Simulation summary

Compound & Symmetry & System & Theory & Remark & Calculated band gap [eV] & measured \\
\hline
orthorhombic CuSi2P3 & Imm2 & - & r2SCAN & - & 0.00 & - \\
Cu3VS3Se & R3m & - & HSEsol & - & 1.92 & - \\
NaPtAgGe2 & I-4m2 & - & r2SCAN & - & 0.00 & - \\
rhombohedral BaWF6 & R-3m & - & HSE06 & doubtful: a missing or small moment may come from starting with too little spin, or none & 1.61 & - \\
tetragonal Sc3GaN4 & I4/mmm & at the lattice parameters of Sc3InN4 & LDA & - & 0.53 & - \\
MgCrF6 & R-3 & - & r2SCAN+rVV10 & - & 0.65 & - \\
orthorhombic WTa2Mo3 & Cmm2 & - & HSE12s & - & 0.00 & - \\
orthorhombic Ta2O5 & Pmmn & (001) in-plane biaxial strain of +3% & DSH & - & 4.42 & unstrained Ta2O5 (Amm2): band gap 4.0 eV (powder, diffuse reflectance) \\
monoclinic In3Al2GaN6 & C2/m & - & WC & - & 1.21 & - \\
tetragonal HfNbIr4Zn2 & P4/mmm & - & PBEsol+DMFT & - & 0.00 & - \\
orthorhombic TiGeO4 & Cmmm & -1.5% [001] uniaxial strain & DSH & - & 3.79 & - \\
tetragonal BaCuSn3 & I4mm & - & HSE06 & - & 0.00 & - \\
rhombohedral Sr2AsI & R-3m & +3% strain along [1-100], no Poisson relaxation & r2SCAN & - & 1.87 & - \\
rhombohedral Na4RaP2 & R-3m & - & HSE06 & - & 1.34 & - \\
trigonal In4Ga2As3Sb3 & P3m1 & +0.5% [1-100] uniaxial strain & PBEsol & - & 0.00 & - \\
monoclinic W3MoS4O4 & Pm & -3% strain along [100], no Poisson relaxation & LDA & - & 0.91 & - \\
Y2O3 & Pbcn & - & DD-r2SCANH & - & 7.11 & Y2O3 (bixbyite, Ia-3): band gap 5.5 eV \\
hexagonal Zr4ZnSiC2 & P-6m2 & - & PBEsol & - & 0.00 & - \\
tetragonal Cs2SnCl5Br & I4mm & - & PBEsol+D3 & - & 2.12 & - \\
orthorhombic Al4CO4 & Cmc21 & +0.75% [001] uniaxial strain & PBEsol & - & 3.73 & - \\
4H-SiC & - & shear strain of +4.5% between the [0001] and [1-100] directions & HSE06 & - & 2.88 & unstrained SiC (4H, P63mc): band gap 3.2 eV (298 K) \\
2H-Ge & - & -1% [1-100] uniaxial strain & vdW-DF3-opt2 & - & 0.00 & - \\
orthorhombic In2AlSb3 & Imm2 & - & HSE06 & - & 0.91 & - \\
monoclinic CaTlSbBr2Cl4 & C2 & - & WC & - & 2.88 & - \\
stannite Cu2CdSiTe4 & I-42m & -2% uniaxial strain along [100] & r2SCAN & - & 0.71 & - \\
rhombohedral Cd3GeI8 & R-3m & - & HISS & - & 2.75 & - \\
tetragonal AuGaTe2 & I-42d & - & PBEsol+U & - & 0.00 & - \\
orthorhombic MgLa2 & Cmcm & (001) in-plane biaxial strain of -0.5% & HSE06 & - & 0.00 & - \\
ω-Nb & P6/mmm & +1.5% [1-100] uniaxial strain & HSE06 & - & 0.00 & unstrained Nb (Im-3m): band gap 0 eV (a metal, no gap) \\
trigonal SrCaAg2P2 & P-3m1 & - & HSE06 & - & 0.87 & - \\
tetragonal BaGa4Si3 & P4/mmm & - & r2SCAN+SOC & - & 0.00 & - \\
SrMg3SnN4 & Cm & +2.25% biaxial strain in the (001) plane & GW (G0W0@HSE06) & - & 2.42 & - \\